crystal & space group & system & functional & remark & result & experimental value \\
\hline
Pb3Si5 & Pmm2 & - & PET-MAD-S 1.6 (machine-learned potential) & - & Debye characteristic temperature from elastic data 227.8 K & - \\
Sn$_{2}$PbSi & P3m1, #156 & - & PET-OMat-S (machine-learned potential) & without LO-TO splitting & ω$_{max}$(Γ) 392 cm-1 & - \\
BaAu2O2 & I41/amd & - & HSE06 & - & computed min. direct gap 2.461 eV; hole effective mass (harmonic mean over directions) 0.439 m0 & - \\
RuPdAlGa & Pmmm, #47 & same cell size and shape as RuPdZnGa & HISS & - & density of electronic states g(E) within roughly 0.2 eV on either side of the Fermi level 0.139 states/eV per atom & - \\
Hf$_{2}$Cl$_{4}$IBr$_{3}$ & P1, #1 & - & r2SCAN+D3(BJ) & - & heat of formation -1.92 eV/atom & - \\
Cr$_{3}$Mo$_{2}$WB$_{6}$ & C2, #5 & - & MACE-MPA-0 (machine-learned potential) & - & bulk elastic modulus 309 GPa & - \\
Mn$_{2}$Co$_{3}$Al & Cmmm, #65 & (100) in-plane biaxial strain of +1.5% & r²SCAN & - & density of electronic states g(E) within roughly 0.2 eV on either side of the Fermi level 0.469 states/eV per atom; degree of spin polarisation around E$_{F}$ 46.50 %; maximum spin magnetic moment on a single atom 3.058 μ_B; strain energy 6.679 meV atom⁻¹; ⟨σ$_{∥}$⟩ (tension positive) 5.968 GPa & - \\
GaAl$_{4}$N$_{2}$As$_{3}$ & R3m, #160 & - & r²SCAN & without LO-TO splitting & ω$_{max}$(Γ) 714 cm-1 & - \\
Ba$_{2}$HfMnO$_{6}$ & Fm$\bar{3}$m, #225 & - & PET-OMat-S (machine-learned potential) & not the ground state & bulk elastic modulus 151 GPa & - \\
half-Heusler TiIrSb & - & - & GW (G₀W₀@r2SCAN) & - & computed energy gap 1.34 eV & optical gap = 2.4 eV (diffuse reflectance) \\
LuSeO3F & P21/m & - & mBEEF & - & computed energy gap 4.59 eV & - \\
ZrNb & Fd$\bar{3}$m, #227 & - & MACE-MPA-0 (machine-learned potential) & - & mean atomic volume 20.5 Å3/atom & - \\